cubic Th (Fm-3m) | DFT-LDA | density of states N(E) averaged over approximately EF ± 0.4 eV 1.285 states/eV per atom
(010) hexagonal PbTe surface (P63/mmc), 7.7 Å film | revTPSS | VBM depth below vacuum 4.9 eV [lab value: PbTe (Fm-3m): ionisation energy 5 eV (sum of gap and electron affinity)]
naumannite (Ag2Se) | r2SCAN meta-GGA (remark: doubtful: it includes the strain energy of another functional's geometry) | E_f -0.1 eV atom⁻¹ [lab value: formation enthalpy -9 kcal/mol, or -0.13 eV/atom (298 K)]
bcc Au, neutral monovacancy, 32-atom cell, from the pure elements | EAM (force field) | E_form 1.0 eV [lab value: Au (fcc, Fm-3m): vacancy formation energy 0.96 eV]
cubic YB6 (Pm-3m), Hf replacing Y, 1 in 8 | r2SCAN meta-GGA (remark: doubtful: it includes the strain energy of another functional's geometry) | substitution energy E_sub 3.0 eV
Al2TaNbO8 (Pnc2), W substituting for Ta, 1 in 4 | PBE0 (remark: doubtful: differences from other cells or methods may come from unequal k-meshes, smearings or other settings) | maximum site-projected spin moment 0.429 Bohr magnetons
HfSnO4 (Cmmm), (010) surface, 13.6 Å film | DFT (PBEsol) | γ_surf 1.2 J/m2
K2NaCl3 (P-3m1), Rb substituting for K, 1 in 8 | DFT (PBEsol) | substitution energy E_sub 0.1 eV
tetragonal ZrHfGeSiO8 (I-4) | HSE06@PBE | calculated bandgap energy 6.4 eV
monoclinic Mg2SiGeO6 (Cm) | mBJ | electron effective mass m* 0.47 m_0
cubic AlAgRhRu (F-43m) | r2SCAN meta-GGA | lattice constant a 6.137 Å
Cd2SeTe (P4/nmm), (100) surface, 8.3 Å film | r2SCAN meta-GGA | VBM depth below vacuum 5.1 eV
Ga5AlP2As4 (Pm), neutral As vacancy (site 2 of 4), 24-atom cell, from the pure elements | DFT (PBEsol) | E_form 3.0 eV
(010) orthorhombic IrWO4 surface (Cmmm), 6.8 Å film | DFT (PBE) | γ_surf 1.0 J/m2
TiW (Cmmm), (100) surface, 7.8 Å film | DFT (PBEsol) | density of states N(E) averaged over approximately EF ± 0.2 eV 1.281 states/eV per atom
Ta2Nb4C3 (Cm), Sn substituting for Ta (site 2 of 2), 1 in 6 | DFT (PBE) | density of states N(E) averaged over approximately EF ± 0.4 eV 0.400 states/eV per atom
(010) orthorhombic Nb2O5 surface (Pmmn), 12.9 Å film | DFT (PBE) (remark: doubtful: it includes the strain energy of another functional's geometry) | γ_surf 0.6 J/m2
(010) orthorhombic GeSi2 surface (Imm2), 11.7 Å film, hydrogen-capped | HSE06@PBE | calculated bandgap energy 1.6 eV
orthorhombic InScGaYN4 (Pmm2) | DFT (PBE) | electron effective mass m* 0.61 m_0
MoWSe4, sheet | HSE06 hybrid DFT | EA 3.5 eV
FeMgClI2Br, sheet | MACE-MPA-0 (machine-learned potential) | mixing energy relative to isostructural MgFeClBr3 and MgFeClI3 sheets -9.102 meV/atom
monoclinic Mo3TaN4 (C2/m) | DFT (PBEsol) | lattice constant a 12.37 Å | cell parameter along the b axis 2.863 Å | lattice constant c 4.916 Å | density 10.90 g/cm^3 | average nearest-neighbor distance 2.164 Å | conventional unit cell angle β 113.4 degrees
Al6PAs2Sb3 (Pm) | DFT-LDA | hole eff. mass (directional harmonic avg.) 0.300 m_0
trigonal VSe2 (P-3m1), sheet, 1 layer | r2SCAN meta-GGA (remark: not the ground state) | vacuum work function 5.0 eV [lab value: VSe2 (P-3m1): work function 5 eV (film, 1 layer, 300 K, synchrotron photoemission)]
tetragonal AlB2N3 (I-4m2), Ge replacing Al, 1 in 5 | DFT (PBEsol) | substitution energy E_sub 4.7 eV
rhombohedral VNbCO (R3m) | DFT (PBEsol) | density of states N(E) averaged over approximately EF ± 0.4 eV 0.453 states/eV per atom
monoclinic Sc2GeSiO7 (Cm) | MACE-MPA-0 (machine-learned potential) | cell volume per atom 12 Å³ per atom
orthorhombic NbTa5C6 (Pmmm), Mo replacing Ta (site 3 of 3), 20% Mo | DFT (PBE) | lattice constant a 3.158 Å | cell parameter along the b axis 4.460 Å | lattice constant c 9.467 Å | average of the 6 shortest interatomic distances from the doping site 2.234 Å | ΔV/V (per-atom volumes) -1.117 %
rhombohedral TiBaO3 (R3m), La replacing Ba, 14.3% La | rSCAN | calculated widest band gap in the vicinity of the Fermi level 2.405 eV | calculated energy gap between occupied and unoccupied states 0.000 eV [lab value: undoped TiBaO3 (tetragonal perovskite): band gap 3.2 eV (approximate value)]
monoclinic Ag6LiKSe4 (Cm) | DFT (PBEsol) | E_f -0.3 eV atom⁻¹
LiBiF6 (R-3) | DFT (PBE) | lattice constant a 5.382 Å | lattice constant c 14.19 Å [lab value: a = 5.18 Å (powder)]
diamond cubic Si (Fd-3m), (111) surface, 12.5 Å film, hydrogen-capped | DFT (PBEsol) | slab thickness between the outermost non-H nuclei 10.14 Å | minimum pair distance r_min (H atoms omitted) 2.346 Å